According to PBEsol, O substituting for F (O_F) in trigonal NaSrGaF6 (P312, No. 149) (x_O = 5.56%) has a net spin magnetic moment per cell of 1 μ_B and a largest single-site spin moment (m_max) of 0.806 μ_B.
According to HISS, Pd substituting for Si in orthorhombic SiSe2 (Ibam) (1 in 16) has a calculated HOMO-LUMO gap of 1.502 eV.
According to HSE06, the orthorhombic Cd2ZnSe3 (010) surface (Imm2, No. 44) (film 18.9 angstroms in thickness) has an E_vac − E_CBM of 4.21 eV.
At the ωB97X level, monoclinic strontium disulfide (C2/c, No. 15) shows a calculated maximum gap around the Fermi energy of 7.461 eV and a calculated HOMO-LUMO gap of 7.461 eV. Experimentally, SrS2 (C2/c) has a band gap of 2.47 eV (nanostructure, diffuse reflectance).
At the revTPSS level, tetragonal CaPb7Se8 (P4/mmm, No. 123) (well-separated dopants) (remark: doubtful: it includes the strain energy of another functional's geometry) shows a pair interaction energy (negative = attractive) of -0.037 eV.
At the WC level, Hf substituting for La (Hf_La) (12-fold site) in monoclinic La2Sn5 (P2/m, No. 10) (1 in every 8 substituted) shows a D(E) averaged from about 0.4 eV below to about 0.4 eV above E_F of 0.449 states/eV per atom.
According to LDA, a nanosheet of hexagonal SnAt2 (P6_3mc, No. 186) (3 monolayers) has a conduction-band effective mass of 0.16 mₑ.
At the r2SCAN level, the rhombohedral Pb3Sn2STe4 (11-20) surface (R3m, No. 160) (film 4.4 angstroms in thickness) shows a valence band maximum below the vacuum level of 4.88 eV.
According to r2SCAN, Lu substituting for Y (Lu_Y) in tetragonal Y4SiSb2 (I-42d, No. 122) (1 in every 16 substituted) has a D(E) averaged from about 0.4 eV below to about 0.4 eV above E_F of 0.765 states/eV per atom.
According to r2SCAN+rVV10, the tetragonal Zr5FeZn4 (110) surface (P4/mmm, No. 123) (film 9.2 angstroms in thickness) has a magnetization M of 0.31 μ_B/atom.
According to HSE06, hexagonal InGaO3 has a calculated maximum gap around the Fermi energy of 3.246 eV and a calculated HOMO-LUMO gap of 3.246 eV. In experiments on InGaO3 (β-Ga2O3 type, C2/m), the band gap is 3.3 eV (approximate).
According to EV93, monoclinic TiC2O6 (P2_1/c, No. 14) has a calculated maximum gap around the Fermi energy of 1.988 eV and a calculated HOMO-LUMO gap of 1.988 eV.
At the HISS level, Hf substituting for Nb (Hf_Nb) in tetragonal Sc2NbSi2 (P4/mbm, No. 127) (1 in every 6 substituted) shows a D(E) averaged from about 0.4 eV below to about 0.4 eV above E_F of 0.512 states/eV per atom.
According to PET-OMat-S (machine-learned potential), Cr8B3C (C2) has a frequency of the highest optical mode at Γ in the computed cell of 638.1 cm^-1 and a Cr2B–Cr2C mixing energy (Fddd endmembers as reference) of -7.625 meV/atom.
According to r2SCAN+D3(BJ)-ATM, monoclinic W3Mo2S5Se5 (Cm, No. 8) has a calculated lowest direct bandgap of 1.647 eV.
At the PET-OMat-S (machine-learned potential) level, a neutral native Cu interstitial (Cu_i) in triclinic YCu3P2 (P-1, No. 2) (24-atom supercell, referenced to the pure elements) shows a defect formation enthalpy ΔH_f of 1.92 eV.
According to PBEsol, the rhombohedral CdAl4As4Se (11-20) surface (R3m, No. 160) (film 6.1 angstroms in thickness) has an E_surf of 0.73 J m⁻².
At the HSE06 level, a neutral Ni monovacancy (V_Ni) (next to 6 Fe and 6 Ni) in rhombohedral Fe3PtNi4 (R-3m, No. 166) (32-atom host supercell) (remark: doubtful) shows a net spin magnetic moment per cell of 53.23 μ_B.
At the optB88-vdW level, the (100) surface of BaPtGa3 (I4mm) (6.7 Å film) shows a workfunction of 3.67 eV.
According to r2SCAN, Sr substituting for Rb (Sr_Rb) in rhombohedral Cs2RbK2CuSb2 (R-3m, No. 166) (1 in every 4 substituted) (remark: doubtful: the result may have an error that comes from the set-up or the analysis) has a ⟨d_NN⟩ (dopant site, 14-fold coordination) of 4.149 Å.
According to HISS, a (010)-cut slab of HfCo6Zn5 (film thickness ~12 Å, {110}-oriented with respect to the parent cubic axes, Hg in place of the outermost Zn) (remark: doubtful) has a workfunction of 4.54 eV.
At the HISS level, a neutral Pb monovacancy (V_Pb) in a sheet of In2PbF4 (28-atom host supercell) (remark: doubtful) shows an E_vac − E_CBM of 4.90 eV.
According to SOGGA, the orthorhombic V11Ru (001) surface (Immm, No. 71) (film 12.5 angstroms in thickness) (remark: doubtful: it includes the strain energy of another functional's geometry) has an E_surf of 3.03 J m⁻².
According to BEEF-vdW, the tetragonal TiMoC (110) surface (I4_1md, No. 109) (film 7.5 angstroms in thickness) (remark: doubtful: it includes the strain energy of another functional's geometry) has an E_surf of 2.83 J m⁻².